Calculated properties

HSE06 predicts that BaSrPb2O6 (Imm2) has a theoretical density of 8.086 g/cm^3, a ⟨dNN⟩ of 2.239 Å, a lattice parameter a of 5.977 Å, a b lattice parameter of 8.408 Å, a lattice parameter c of 6.010 Å and a Pb-site bond length averaged over the 6 nearest neighbours of 2.160 Å.

PBEsol predicts that AgTe₂ (C2/c, monoclinic) has a theoretical density of 7.783 g/cm^3, a ⟨dNN⟩ of 2.902 Å, a lattice parameter a of 7.204 Å, a b lattice parameter of 12.54 Å, a lattice parameter c of 7.275 Å and a conventional unit cell angle β of 109.4 degrees.

In experiments on SiSe2 (Ibam), the density is 3.65 g/cm³. r²SCAN predicts that silicon diselenide (Fdd2, orthorhombic) has a theoretical density of 3.387 g/cm^3, a ⟨dNN⟩ of 2.286 Å, a lattice parameter a of 11.29 Å, a b lattice parameter of 23.26 Å, a lattice parameter c of 8.335 Å and a Si-site bond length averaged over the 4 nearest neighbours of 2.290 Å.

PBEsol gives Zr₂N (P3̄m1, trigonal) a theoretical density of 6.815 g/cm^3, a ⟨dNN⟩ of 2.258 Å, a lattice parameter a of 3.256 Å, a lattice parameter c of 5.215 Å and a shortest Zr nearest-neighbor distance of 2.258 Å.

r²SCAN predicts that LaAu2ZnCd (F222) has a theoretical density of 10.63 g/cm^3, a ⟨dNN⟩ of 2.861 Å, an average distance from Zn to its 8 nearest neighbors of 2.852 Å and an average distance from Cd to its 8 nearest neighbors of 2.852 Å.

When CaZrF6 (Fm-3m) is measured, a = 8.463 Å (295 K, laboratory powder X-ray diffraction). HSE06 predicts that cubic CaZrF6 (Fm-3m) has a theoretical density of 2.609 g/cm^3, a ⟨dNN⟩ of 2.041 Å, a lattice parameter a of 8.547 Å and a Zr-site bond length averaged over the 6 nearest neighbours of 2.010 Å.

r²SCAN gives Mg₄LaY (F4̄3m, cubic) (-1.5% biaxial strain in the (110) plane) a theoretical density of 3.381 g/cm^3, a ⟨dNN⟩ of 3.197 Å, a shortest center-to-vertex distance in the Mg coordination polyhedron of 3.017 Å, a maximum first-shell bond length around magnesium of 3.102 Å and a strain component in the direction normal to (110) of 0.994 %.

r²SCAN predicts that tricopper silicide (I4/mmm, tetragonal) has a theoretical density of 7.832 g/cm^3, a ⟨dNN⟩ of 2.536 Å, a lattice parameter a of 3.604 Å, a lattice parameter c of 7.139 Å and a Si-site bond length averaged over the 12 nearest neighbours of 2.541 Å.